Calculated properties

* HfZrZnAg (#99): DFT-PBEsol density of states within about 0.2 eV of the Fermi level 0.433 states/eV per atom, mean Fermi velocity 4.605 10⁵ m/s, shear modulus (Hill average) 35.70 GPa, Young's modulus (Hill average) 97.36 GPa, elastic constant C11 154.7 GPa, elastic constant C12 92.29 GPa
* CuAu-ordered CuInTe2 (P-4m2): DFT-r2SCAN lowest optical phonon at the zone centre (negative if imaginary) 47.81 cm⁻¹, mean lattice thermal conductivity at 300 K 8.289 W/(m K), lattice thermal conductivity across the c axis at 300 K 8.760 W/(m K), lattice thermal conductivity along the c axis at 300 K 7.348 W/(m K), mean lattice thermal conductivity at 300 K with a single isotope of each element 8.408 W/(m K) [experiment: CuInTe2 (I-42d): thermal conductivity 6.2 W/(m K) (295 K); CuInTe2 (chalcopyrite, I-42d): thermal conductivity 4.9 W/(m K) (300 K)]